thiospinel ZnCr$_{2}$S$_{4}$, uniaxial [001] strain of -1%
functional: PBE0
net magnetic moment: 0.9 μB/atom
expt.: unstrained ZnCr2S4 (Fd-3m): saturation moment per atom = 0.8571 μB (single crystal, in a saturating field, 1.5 K, pulsed-field magnetisation)

FePd in P$\bar{6}$m2, #187
functional: revTPSS
net magnetic moment: 1.6 μB/atom
expt.: FePd (alloy, Fm-3m): saturation moment per atom = 1.685 μB (magnetic induction)